- hcp Sn (P63/mmc): DFT (LDA) atomic volume 25 Å^3/atom; vs experimental value: Sn (I41/amd): volume 27.06 Å³/atom (298 K, diffraction)
- MnPtSe2S2 (P21/m), 2 + 2 superlattice: r2SCAN+rVV10 atomic volume 20 Å^3/atom
- hexagonal Ni<sub>3</sub>Sb (P6<sub>3</sub>/mmc): PET-OMat-S (machine-learned potential) atomic volume 13 Å^3/atom; vs experimental value: Ni3Sb (Pmmn): volume 13.02 Å³/atom (diffraction)
- monoclinic In<sub>4</sub>HgSeTeS (P2/m), 3 + 3 superlattice: PET-MAD-S 1.6 (machine-learned potential) atomic volume 26 Å^3/atom